Simulation summary

According to r²SCAN+rVV10, cesium selenide (Cs2Se) [Pnma] has a magnetic moment of 0.00 μB/atom.
At the r2SCAN meta-GGA level, β-silver gallium oxide shows a shear modulus of 16 GPa and a Young's modulus of 45 GPa.
At the r2SCAN meta-GGA level, the (010) facet of Sc7Si2Te2 [Imm2] (remark: on the Sc side of (010), next to Sc) shows a barrier to splitting adsorbed CH4 in r2SCAN of 0.53 eV, a barrier to splitting gaseous CH4 in r2SCAN of 0.36 eV, an energy of CH4's fragments side by side in r2SCAN of -1.47 eV and a transition-state energy for splitting CH4 in r2SCAN of 0.36 eV.
At the r2SCAN meta-GGA level, the (102) facet of stannite Cu2ZnSiTe4 [I-42m] (remark: on (102), N next to Si, H to Te) shows a barrier to splitting adsorbed NH3 in r2SCAN of 1.08 eV, a transition-state energy for splitting NH3 in r2SCAN of -0.367 eV and an energy of NH3's fragments side by side in r2SCAN of -0.60 eV.
At the HSE06 hybrid DFT level, Li2HfN2 [P-3m1] shows a calculated least direct gap of 3.87 eV and a calculated band gap with spin-orbit coupling of 2.89 eV.
According to r²SCAN+rVV10, the (100) surface of BaC4O4 [I4/mcm] has a semilocal electron affinity of 2.48 eV and a semilocal ionisation energy of 5.51 eV.
At the HSE06 hybrid DFT level, SrCoRuO5 [C2/c] shows a magnetic moment of 0.12 μB/atom.
According to r²SCAN+rVV10, TiAuAl [P63/mmc] has a shear modulus of 66 GPa and a Young's modulus of 173 GPa.
At the r2SCAN meta-GGA level, ScFeAl [Cmcm] shows a bulk modulus of 99 GPa.
According to r2SCAN meta-GGA, Sr15CuGe16O48 [I4mm] has a volume of 11.0 Å³/atom.
According to r2SCAN meta-GGA, Cs3Tl2I7 [I4/mmm] has a volume of 50.4 Å³/atom.
At the r2SCAN meta-GGA level, Heusler Ni2VGa shows a density of 8.36 g/cm³, an energy above competing phases of 15 meV/atom, a cohesive energy of 4.51 eV/atom and a states at Fermi level of 0.71 per eV per atom.
At the r²SCAN+rVV10 level, Pb2Te5 [P1] shows a shear modulus of 13 GPa and a Young's modulus of 33 GPa.
At the DFT (PBEsol) level, τ-boride Ti3Co20B6 shows a shear modulus of 124 GPa and a Young's modulus of 323 GPa.
At the DD-RSH-CAM with spin-orbit coupling level, CsYCdSe3 [Cmcm] shows a calculated band gap of 3.66 eV. Experiment gives CsYCdSe3 (Cmcm) an optical gap of 2.54 eV (for light along the 11.1 Å axis, at an unstated temperature, by optical absorption, on a single crystal).
At the r²SCAN+rVV10 level, the neutral silver vacancy (V_Ag) in Ag2GeTeS2 [Cc] (Ag-rich growth conditions) shows a formation energy of 0.49 eV.
At the r2SCAN meta-GGA level, La6Ir3Pd [P21/m] shows a volume of 29.4 Å³/atom.
At the the study of adsorption in BEEF-vdW (on RPBE's structures) level, the (111) facet of IrSn2 [Fm-3m] shows a spread of the adsorption energy of H over BEEF-vdW's ensemble of 0.11 eV, a spread of the adsorption energy of CO over BEEF-vdW's ensemble of 0.22 eV and a spread of the adsorption energy of H less that of CO over BEEF-vdW's ensemble of 0.16 eV.
According to r2SCAN meta-GGA, Gd4C2Cl5 [Immm] has a largest atomic moment of 6.99 μB, a magnetisation of 0.00 T, a size of the spin polarisation at Fermi level of 0.00 % and a lead of parallel spins over the best other order of -22 meV per magnetic atom.
At the r2SCAN meta-GGA level, the (110) facet of Ca2PbGe2 [P4/mbm] shows a work function of 3.50 eV.
According to r2SCAN meta-GGA, Ho6NpO12 [R-3] (remark: 4f moments left out; the magnetic order is undecided) has a largest atomic moment of 1.02 μB, a magnetisation of 0.04 T and a lead of parallel spins over the best other order of 0.0 meV per magnetic atom.
According to r²SCAN+U, chrysoberyl (beryllium aluminate) has a shear modulus of 163 GPa and a Young's modulus of 398 GPa. Experimentally, it has a shear modulus of 160 GPa (chrysoberyl, single crystal, 298 K, isotropic average) and a Young's modulus of 446 GPa.
At the DFT (PBEsol) level, the neutral nitrogen vacancy (Vac_N) in V3SiN [Cmcm] shows a change of the net moment by a vacancy of 0.00 μB.
At the the study of doping limits (r²SCAN, against HSE06's band edges) level, Lu3Ga5O12 garnet shows a n-type doping limit below the conduction-band bottom of 0.13 eV and a p-type doping limit above the valence-band top of 0.94 eV.